DFT results

Crystal & Symmetry & Case & Functional & Remark & Highest phonon wavenumber at q = 0 (without LO–TO splitting) [cm-1] & lab value \\
\hline
beta-Sn & I41/amd & +1% uniaxial strain along [001] & DFT (PBEsol) & without LO-TO splitting & 132 & unstrained Sn (beta-Sn, body-centred tetragonal, I41/amd): highest zone-centre phonon = 125.1 cm⁻¹ (300 K, Raman scattering) \\